With HSE06, we obtain for KRuO3 in P21/c (remark: doubtful: the k-points may have missed a band edge, or a crossing of bands) a calculated band gap of 2.33 eV. With r²SCAN+rVV10, we obtain for Mo3WO12 in Cm (+3% biaxial strain in the (001) plane) a lattice parameter a of 7.963 Å, a b lattice parameter of 7.628 Å, a lattice parameter c of 6.985 Å, a mass per unit volume of 5.493 g/cm^3, an avg. NN distance r_NN of 1.774 Å and a minimum first-shell distance around Mo of 1.674 Å. With r2SCAN, we obtain for CaSrSc4O8 in P-31m an atomic volume of 16.4 Å³/atom. With PET-OMat-S (machine-learned potential), we obtain for Mn2FeNi9 in P-3m1 a lowest zone-centre optic mode frequency (negative when imaginary) of 124.6 1/cm. With r2SCAN, we obtain for Sr8CuN4 in R-3m a mass per unit volume of 3.697 g/cm^3, an avg. NN distance r_NN of 2.648 Å, a lattice parameter a of 7.707 Å, a lattice parameter c of 21.50 Å and a mean distance between the copper site and the 6 closest atoms of 3.139 Å. Calculations on CaSn2Bi2 in R-3m (-3% biaxial strain in the (10-10) plane) with r2SCAN yield an atomic volume of 31.3 Å³/atom. Calculations on Ti2SiCrC4 in P3m1 with HSE06 yield a formation energy per atom of 0.01 eV per atom. With PBEsol, we obtain for Mg2ScVO6 in R3 a B_0 of 149 GPa. Calculations on LiAgSn2Te2F2 in P-4m2 with PET-MAD-S 1.6 (machine-learned potential) yield a formation energy per atom of -1.13 eV per atom. Calculations on Ba2Pt2Pd2Sb3 in I-4m2 with rev-vdW-DF2 yield a mean density of states in a window of roughly ±0.2 eV centred on E_F of 0.421 states/eV per atom. Calculations on NaLi2Y3S6 in C2/m with PET-OMat-S (machine-learned potential) (remark: without LO-TO splitting) yield a maximum zone-center phonon frequency (no LO-TO splitting) of 283 1/cm. With HSE06, we obtain for zeta phase FeZn13 an atomic volume of 14.5 Å³/atom. Experimentally, FeZn13 (C2/m) has a volume of 14.66 Å³/atom (293 K, diffraction). With B1WC, we obtain for Mg2Zn2S3Se in Cmm2 a calculated band gap of 3.36 eV. With HSE06+D3, we obtain for CO2 in Pnma (remark: doubtful: two programs disagree under rVV10) an atomic volume of 15.3 Å³/atom. In experiments on CO2 (Pa-3), the volume is 14.82 Å³/atom (150 K, diffraction). With LAK, we obtain for Sr2Cu2SnGe3 in Amm2 a mean density of states in a window of roughly ±0.2 eV centred on E_F of 0.324 states/eV per atom. With EAM (force field), we obtain for FePdNi in P-6m2 (remark: without LO-TO splitting) a maximum zone-center phonon frequency (no LO-TO splitting) of 266 1/cm. Calculations on MnCoSi in Cm with PBEsol (remark: not the ground state; doubtful) yield a formation energy per atom of -0.47 eV per atom. With PBEsol, we obtain for MgCu2SiSSe3 in P1 (P1 order with 67% unlike pairs) an atomic volume of 20.7 Å³/atom. Calculations on Ca2Bi2O7 in C2/m with PBEsol (remark: doubtful) yield a hole effective mass (harmonic mean over directions) of 2.594 mₑ. With HSE06+D3, we obtain for sulfur dioxide in Aea2 (+0.8% uniaxial strain along [100]) a calculated band gap of 4.53 eV. With PBEsol, we obtain for RuPt2NiAl4 in Cmmm (+1% biaxial strain in the (010) plane) a calculated band gap of 0.00 eV. With EAM (force field), we obtain for TaPd2Cu in I4/mmm (remark: doubtful: it relaxed to a cell whose proportions differ from the given one's by over 8%) an elastic stiffness coefficient c11 of 237.1 GPa, an elastic stiffness coefficient c12 of 244.5 GPa, an elastic stiffness coefficient c13 of 161.3 GPa, an elastic stiffness coefficient c33 of 233.3 GPa and an elastic stiffness coefficient c44 of 58.82 GPa. With PBEsol, we obtain for Rh3Ag2 in R-3m a mean density of states in a window of roughly ±0.2 eV centred on E_F of 1.128 states/eV per atom. Calculations on AgNi8CuSn2 in P3m1 with MACE-MPA-0 (machine-learned potential) (remark: without LO-TO splitting) yield a maximum zone-center phonon frequency (no LO-TO splitting) of 214 1/cm.